| Compound | Symmetry | System | Method | Remark | Result | experimental value |
|---|---|---|---|---|---|---|
| Bi2Te2S | - | sheet, +1.2% uniaxial strain along a shortest lattice vector | PBE | - | electron affinity 4.61 eV | - |
| cubic barium chloride | Fm-3m, No. 225 | uniaxial strain ε = -1.5% along [001] | r2SCAN | - | harmonic mean of the directional hole effective masses 1.216 m₀ | - |
| MnFePtNi9 | Amm2 | -1.2% biaxial strain in the (001) plane | SevenNet-0 (machine-learned potential) | - | volume 11.3 Å³/atom | - |
| 2H-WSSe | P63mc | - | HSE06@PBE | - | calculated E_gap 1.23 eV | WSSe (P3m1): optical gap 1.84 eV (film, 1 layer, photoluminescence band centre) |
| beta-magnesium arsenide | P-3m1, No. 164 | - | PBEsol | - | density 3.521 g cm⁻³; mean nearest-neighbour distance 2.665 angstrom; unit-cell edge length a 4.262 angstrom; c lattice constant 6.680 angstrom; ⟨d⟩ from the As site to its 7 NNs 2.753 angstrom | a = 4.264, c = 6.738 Å (La2O3 type); Mg3As2 (D5_3, Ia-3): density 3.165 g/cm³ |
| hexagonal MgHfHg6 | P-6m2, No. 187 | - | r2SCAN | - | volume 21.5 Å³/atom | - |
| cubic Y4PTe3 | Pm-3m, No. 221 | - | PBE | - | frequency of the lowest Γ-point optical mode (negative values denote imaginary frequencies) 12.86 1/cm | - |
| Mg3Bi | Pm-3m | - | PET-OMat-S (machine-learned potential) | - | bulk modulus B0 36 GPa | - |
| tetragonal GeSnSSe | P4/mmm, No. 123 | - | PBE | without LO-TO splitting | highest phonon wavenumber at q = 0 (without LO–TO splitting) 138 1/cm | - |
| trigonal ordered In0.75Ga0.25Se | P3m1, No. 156 | uniaxial strain ε = -1% along [0001] | PBE0@PBE | - | calculated E_gap 1.55 eV | - |
| tetragonal Hf2SnSiO8 | I-4m2, No. 119 | - | MACE-MPA-0 (machine-learned potential) | - | GH 52.61 GPa; aggregate Young's modulus Y (VRH) 145.0 GPa; C11 312.4 GPa; C12 108.7 GPa; C13 138.1 GPa; C33 417.7 GPa | - |
| trigonal V2Hf2S7Se | P3m1, No. 156 | - | LDA | - | near-Fermi-level density of states (DOS, window half-width ≈ 0.4 eV) 0.463 states/eV per atom; spin polarization near the Fermi level 44.57 %; maximum site-projected spin moment 1.020 μ_B | - |
| monoclinic Li3TiAl2O6 | C2/m, No. 12 | - | PBEsol | - | density 3.561 g cm⁻³; mean nearest-neighbour distance 1.967 angstrom; unit-cell edge length a 4.976 angstrom; unit cell dimension b 8.615 angstrom; c lattice constant 5.038 angstrom; cell angle beta (conventional cell) 109.2 degrees | - |
| cubic CoNiSi | F-43m, No. 216 | - | LDA | doubtful | volume 12.0 Å³/atom | - |
| Cu6STeCl2 | C2 | - | PET-OMat-S (machine-learned potential) | - | volume 18.4 Å³/atom | - |
| orthorhombic RbBaMnO3 | Cmce, No. 64 | - | r2SCAN | - | calculated k-mesh bandgap (can be wider than the actual bandgap, values under 0.1 eV given as 0) 0.00 eV | - |
| Na2LiTe3 | Cmcm | - | r2SCAN | - | near-Fermi-level density of states (DOS, window half-width ≈ 0.4 eV) 0.331 states/eV per atom | - |
| monoclinic ZnAl6SiN8 | Pm, No. 6 | biaxially strained by +1.5% in the (010) plane, cell otherwise fixed | HSE06@PBE | - | calculated E_gap 4.61 eV | - |
| platinum ditelluride | - | isolated sheet | PBE+SOC | - | harmonic mean of the directional hole effective masses 0.377 m₀ | - |
| cubic Mg2CeLa | Fm-3m, No. 225 | biaxial ε∥ = +1%, (001) plane | LDA | - | near-Fermi-level density of states (DOS, window half-width ≈ 0.2 eV) 3.491 states/eV per atom; ⟨vF⟩ 0.924 10⁵ m/s; spin polarization near the Fermi level 66.43 %; maximum site-projected spin moment 0.781 μ_B | - |
| tetragonal gadolinium oxybromide | P4/nmm, No. 129 | biaxially strained by -3% in the (001) plane, cell otherwise fixed | SevenNet-l3i5+D3(BJ) (machine-learned potential) | - | frequency of the lowest Γ-point optical mode (negative values denote imaginary frequencies) 87.04 1/cm | - |
| Sb3GaSe4Te2 | - | sheet | PBE0@PBE | - | calculated E_gap 1.47 eV | - |
| hexagonal indium nitride | - | - | PBE+D3(BJ) | - | unit-cell edge length a 3.558 angstrom; c lattice constant 5.749 angstrom; density 6.789 g cm⁻³; mean nearest-neighbour distance 2.169 angstrom; min. NN distance for In 2.169 angstrom | a = 3.54, c = 5.74 Å (wurtzite), density 6.88 g/cm³ |
| rhombohedral La2CoNi | R3m, No. 160 | at 2 gigapascals | WC | - | near-Fermi-level density of states (DOS, window half-width ≈ 0.2 eV) 1.192 states/eV per atom | - |
| 6H-cadmium iodide | P-3m1, No. 164 | biaxial ε∥ = +3%, (0001) plane | PBE+D3(BJ) | - | unit-cell edge length a 4.368 angstrom; c lattice constant 20.03 angstrom; density 5.513 g cm⁻³; mean nearest-neighbour distance 3.027 angstrom; shortest Cd nearest-neighbour distance 3.026 angstrom; maximum first-shell Cd–neighbour separation r_max 3.027 angstrom | unstrained CdI2 (P-3m1 polytype with c = 20.52 A): a = 4.24, c = 20.52 Å; unstrained CdI2 (α): density 5.67 g/cm³ |
| rhombohedral ordered Si0.5Ge0.5 | R-3m, No. 166 | biaxially strained by +1.5% in the (0001) plane, cell otherwise fixed | HSE06 | - | calculated minimum direct energy gap 0.992 eV | - |
| rhombohedral LiAuTaI6 | R3, No. 146 | - | LDA | - | near-Fermi-level density of states (DOS, window half-width ≈ 0.2 eV) 0.642 states/eV per atom | - |
| monoclinic HfZrCN | Cm, No. 8 | uniaxial strain ε = +0.8% along [100] | LDA | - | volume 11.9 Å³/atom | - |
| tetragonal BaCoNiAs2 | I-4m2, No. 119 | - | PBEsol | doubtful | maximum site-projected spin moment 0.501 μ_B | - |
| L12 AuCu3 | Pm-3m, No. 221 | uniaxial strain ε = +3% along [001] | PBE | - | near-Fermi-level density of states (DOS, window half-width ≈ 0.2 eV) 0.298 states/eV per atom; ⟨vF⟩ 8.244 10⁵ m/s | - |
| tetragonal Cu2ZnSnO4 | P4mm, No. 99 | at 2 gigapascals | r2SCAN+D3(BJ) | - | volume 12.9 Å³/atom | - |
| cubic Cs2HgS | Fm-3m, No. 225 | - | vdW-DF-C09 | - | frequency of the lowest Γ-point optical mode (negative values denote imaginary frequencies) 61.55 1/cm | - |